Simulation summary

crystal; symmetry; observed; method; result
Hf2Ti2CN2; #44; -; MACE-MPA-0 (machine-learned potential); cell volume per atom 12.4 Å^3/atom
chalcopyrite AgAlS2; #122; volume 20.80 Å³/atom (diffraction); vdW-DF-C09; cell volume per atom 21.1 Å^3/atom
Sc6Co3NiZn2; I4mm; -; PET-OMat-S (machine-learned potential); "G_VRH 41.69 GPa; Young's modulus (Voigt–Reuss–Hill average) 108.8 GPa; highest Γ-point phonon frequency of the simulation cell 275.3 1/cm; mixing energy relative to Sc3Co2Zn and Sc3Ni2Zn in the P4/mmm structure 4.551 meV atom⁻¹; Hill-averaged Poisson ratio 0.305; polycrystalline longitudinal sound velocity 5.284 km s⁻¹"
WMoGa; #107; -; vdW-DF3-opt2; formation energy per atom 0.04 eV atom⁻¹